DFT (PBE) gives hexagonal ZrTaN2 (P-6m2, No. 187) (-1.5% uniaxial strain along [11-20]) a density of states within about 0.2 eV of the Fermi level of 0.356 states/eV per atom, a mean Fermi velocity of 4.472 10⁵ m/s, an energy relative to the unstrained cell of 3.640 meV/atom and a uniaxial stress, positive in tension of -7.055 GPa.
TPSS gives rocksalt LiBr (at 0.5 GPa) a computed band gap of 5.28 eV. Measurements on LiBr (NaCl structure, Fm-3m) at ambient pressure find a band gap of 7.6 eV.
DFT (PBEsol) gives tetragonal Sc4YN5 (I4/mmm, No. 139) a density of 4.737 g/cm³, a mean distance to the nearest neighbour of 2.213 Å, a lattice constant a of 3.232 Å, a lattice constant c of 22.74 Å and a mean distance from the Y site to its 6 nearest neighbours of 2.318 Å.
PET-OMat-S (machine-learned potential) gives orthorhombic YHfCo11 (Imm2, No. 44) (+3.38% shear strain between [001] and [010]) an energy relative to the unstrained cell of 1.995 meV/atom and a shear stress of 1.460 GPa.
hybrid DFT (HSE06) predicts that rhombohedral Ag2MnV3O8 (R3m, No. 160) (remark: not the ground state) has a computed band gap of 1.88 eV.
rVV10 predicts that trigonal Mn2PCl (P3m1, No. 156) has a net magnetic moment of 0.07 μB/atom.
DFT (PBE) gives orthorhombic ZrGeSi (Fdd2, No. 43) a formation energy of -0.54 eV/atom.
Stillinger-Weber (force field) gives rhombohedral Hg2STe (R3m, No. 160) an elastic constant C44 of 16.15 GPa, a Poisson's ratio (Hill average) of 0.356, a longitudinal speed of sound in a polycrystal of 3.004 km/s, a transverse speed of sound in a polycrystal of 1.419 km/s and an elastic Debye temperature of 154.7 K.
AM05 predicts that tetragonal CuAsSe2 (I-42d, No. 122) has an energy relative to the R3m structure of 21.57 meV/atom.
PET-MAD-S 1.6 (machine-learned potential) predicts that monoclinic CoNi3Si4 (Pm, No. 6) (+3% biaxial strain in the (100) plane) has a volume of 12.2 Å³/atom.
DFT (PBE) gives monoclinic CoRu3Si4 (Pm, No. 6) (at 2 GPa) a net magnetic moment of 0.06 μB/atom.
DFT (PBE) predicts that monoclinic LuScTa2Se8 (Cm, No. 8) (+1.5% biaxial strain in the (010) plane) has an energy relative to the unstrained cell of 2.596 meV/atom and a mean in-plane stress, positive in tension of 1.009 GPa.
DFT (LDA) predicts that Pt3Au (Pm-3m) (remark: without LO-TO splitting) has a highest zone-center phonon frequency of 193 cm-1.
PET-OMat-S (machine-learned potential) gives Na2O (Pn-3m) a volume of 21.5 Å³/atom. When Na2O (Fm-3m) is measured, the volume is 14.25 Å³/atom (diffraction).
DFT (PBEsol) predicts that bcc Nb has a density of states within about 0.2 eV of the Fermi level of 1.552 states/eV per atom and a mean Fermi velocity of 5.507 10⁵ m/s.
PET-OMat-S (machine-learned potential) gives tetragonal TaRuCoAl (P4mm, No. 99) a formation energy of -0.50 eV/atom.